DFT results

We ran hybrid DFT (HSE06) on ZnCu3 (Fm-3m) (remark: without LO-TO splitting) and found that its highest zone-center phonon is 212 cm⁻¹.
When MgZn4S4Se (R3m, No. 160) is calculated with DFT-PBEsol, the static dielectric constant is 8.8.
We ran DFT-PBEsol on Sn3SbO4F3 (R3) and found that its static dielectric constant is 25.0.
We ran PET-OMAD-S+D3(BJ) (machine-learned potential) on ZrS2 (R-3m) (at 0.5 GPa) (remark: without LO-TO splitting) and found that its highest zone-center phonon is 335 cm⁻¹. Experiment gives ZrS2 (1T trigonal, P-3m1) at ambient pressure a highest zone-centre phonon of 334 cm⁻¹ (300 K, micro-Raman spectroscopy).
We ran SevenNet-0 (machine-learned potential) on Ti2N (Pnnm, No. 58) (constrained to the Hf2N lattice) and found that its lowest optical phonon at the zone centre (negative if imaginary) is 103.4 cm⁻¹.
We ran DFT (r2SCAN) on InAlTe2 (C2/m, No. 12) and found that its lowest optical phonon at the zone centre (negative if imaginary) is -27.01 cm⁻¹.
We ran DFT (r2SCAN) on HfTiSi (P4/nmm) (+2.4% uniaxial strain along [110]) and found that its mean transverse strain is -0.466 %.
When Mg2Pd3In (R-3m, No. 166) is calculated with HSEsol (remark: without LO-TO splitting), the highest zone-center phonon is 306 cm⁻¹.
When Al2AsSb (P4/nmm) is calculated with rMS-RPBEl (remark: doubtful), the density of states within about 0.2 eV of the Fermi level is 0.363 states/eV per atom.
When SbSBr (C2/m, No. 12) (at 8 GPa) is calculated with MACE-MPA-0+D3(BJ) (machine-learned potential), the lowest optical phonon at the zone centre (negative if imaginary) is 61.04 cm⁻¹.
When TiAgBr6 (P-1, No. 2) is calculated with DFT-PBEsol, the volume is 30.0 Å³ per atom.
We ran DFT-PBEsol on La2O (P63mc, No. 186) and found that its formation energy is -1.76 eV per atom.
When Sc4P3Se (Pm-3m) is calculated with hybrid DFT (HSE06), the density of states within about 0.2 eV of the Fermi level is 0.167 states/eV per atom.
When B4P2AsSb (Amm2) is calculated with GLLB-SC, the calculated smallest direct gap is 1.115 eV.
We ran HSE03 on ZrCuPdAl (F-43m, No. 216) (constrained to the ZrIrPdAl lattice) and found that its calculated band gap is 0.00 eV.
We ran MS0 on Li3AgBr2 (I4/mmm, No. 139) (remark: doubtful: the gap is so narrow that the bands may be inverted) and found that its hole mass (harmonic mean over directions) is 0.040 m_e.
We ran PET-OMat-S (machine-learned potential) on W3Mo3Pt2 (P-4m2, No. 115) and found that its volume is 15.7 Å³ per atom.
We ran r2SCAN+D3(BJ) on SbBr3 (P-1) and found that its volume is 36.1 Å³ per atom. As measured, SbBr3 (P212121) has a volume of 34.39 Å³/atom (diffraction).
When Ba2NbSnO6 (Fm-3m) is calculated with DFT (r2SCAN), the formation energy is -2.71 eV per atom.
We ran DFT (r2SCAN) on Sc2HgAl (P4/mmm) and found that its volume is 20.4 Å³ per atom.
When AlNbO4 (I41md, No. 109) is calculated with DFT-PBEsol, the volume is 10.3 Å³ per atom.
When Sc8Zr2LiZn (I4/mmm) is calculated with DFT (r2SCAN), the volume is 22.8 Å³ per atom.
When TiWSi (P4/nmm, No. 129) (constrained to the TiVSi lattice) is calculated with DFT (r2SCAN), the density of states within about 0.2 eV of the Fermi level is 0.505 states/eV per atom.
When CdMg2Zn2Se5 (R3m) is calculated with DFT (r2SCAN), the electron effective mass is 0.15 electron masses.